Computed values

Task: estimate the MS-PBEl result for Zr2CoNiSi2 [Pmc21] (remark: doubtful: it includes the strain energy of another functional's geometry).
Answer: formation energy -0.85 eV per atom

Task: estimate the PBEsol result for the (110) Zr3Fe2Cu surface [#123] (8.8 Å thick film).
Answer: density of states within about 0.2 eV of the Fermi level 0.856 states/eV per atom

Q: What does r2SCAN give for a Zn(Hg) center (site 2 of 2) in ordered Cd0.25Hg0.75Te [#115] (site fraction 1/12)?
A: The substitution energy is -0.65 eV.

Task: estimate the PBEsol result for titanium dioxide [#194] (remark: doubtful).
Answer: hole mass (harmonic mean over directions) 1.417 m_e
Measurements on TiO2 (anatase, I41/amd) find a hole mass of 0.8 m_e (298 K).

Task: estimate the r²SCAN+SOC result for the (10-10) LaIr surface [#194] (15.4 Å thick film).
Answer: density of states within about 0.2 eV of the Fermi level 0.551 states/eV per atom

Task: estimate the N12 result for a Pb(Mo) center (15-fold site) in Mo4Ni3 [#65] (site fraction 1/16).
Answer: density of states within about 0.4 eV of the Fermi level 1.148 states/eV per atom

Task: estimate the WC result for the (100) LaAu2Ag2 surface [#139] (6.0 Å thick film).
Answer: work function 3.31 eV

Task: estimate the mTASK result for a neutral H(i) center in Rb2NaAlH6 [#225] (40-site supercell).
Answer: net spin moment of the cell 0.995 μB and largest spin moment on one atom 0.130 μB

Q: What does PET-OMAD-S (machine-learned potential) give for a neutral La vacancy (next to 3 Pd and 4 Pt) in La4PtPd3 [Pmm2] (32-atom cell, from the pure elements) (remark: doubtful: it relaxed to a cell whose proportions differ from the given one's by over 8%)?
A: The formation energy is 2.82 eV.

Q: What does rSCAN give for ScRhPtZn [#216]?
A: The density of states within about 0.4 eV of the Fermi level is 0.422 states/eV per atom.

Q: What does GLLB-SC give for a 2D sheet of Zr3S2Se4 [#12] (layer count 1)?
A: The calculated smallest direct gap is 1.663 eV.

Task: estimate the PBEsol+SOC result for the (11-20) diiron silicide surface [#164] (3.9 Å thick film).
Answer: surface energy 2.33 J/m²

Q: What does LDA give for ordered K0.75Na0.25H [#221]?
A: The calculated band gap is 1.82 eV.

Task: estimate the HSE06 result for the (100) Pd2CuIn surface [#139] (6.1 Å thick film) (remark: doubtful: it includes the strain energy of another functional's geometry).
Answer: surface energy 1.28 J/m²

Q: What does PBEsol+DMFT give for the (100) surface of GdNi4As2 [P42/mnm] (3.6 Å film)?
A: The largest lasting moment of a d shell in the paramagnet is 0.265 μB, the largest instantaneous moment of a d shell is 1.005 μB and the mass enhancement of the quasiparticles is 1.708.

Task: estimate the PBEsol result for a neutral In(i) center in InAl4As4Sb [#160] (40-atom simulation cell, with respect to the elemental phases).
Answer: formation energy 2.70 eV

Task: estimate the r2SCAN result for the (100) Co2PtNi surface [#139] (3.6 Å thick film) (remark: doubtful).
Answer: density of states within about 0.2 eV of the Fermi level 0.882 states/eV per atom

Q: What does r²SCAN+D3(BJ) give for a 2D sheet of ordered AgBr0.5Cl1.5 [#6] (layer count 1)?
A: The formation energy is -0.44 eV per atom.

Task: estimate the LDA result for the (010) MgVO3 surface [#63] (15.2 Å thick film).
Answer: ionization energy 4.51 eV

Q: What does HISS give for the (11-20) NaGeBiTe3 surface [#156] (10.8 Å thick film)?
A: The calculated smallest direct gap is 1.285 eV.

Q: What does r²SCAN+D3(BJ) give for the (010) surface of MgZn4O5 [Immm] (4.3 Å film)?
A: The electron affinity is 3.41 eV.
When Zn0.8Mg0.2O (P63mc) is measured, the electron affinity is 3.7 eV (film, UPS and UV-vis Tauc gap).

Task: estimate the LDA result for the (110) Ti2Ga3 surface [#83] (17.6 Å thick film) (remark: doubtful: it includes the strain energy of another functional's geometry).
Answer: surface energy 2.29 J/m²

Task: estimate the PBEsol result for Ca6Sn2O [Fm-3m].
Answer: shear modulus (Hill average) 37.56 GPa, Young's modulus (Hill average) 87.48 GPa, elastic constant C11 84.70 GPa, elastic constant C12 22.83 GPa, elastic constant C44 42.77 GPa and Poisson's ratio (Hill average) 0.165

Task: estimate the LDA result for a 2D sheet of ordered In0.5Ga0.5Se [#44] (layer count 1).
Answer: electron affinity 4.32 eV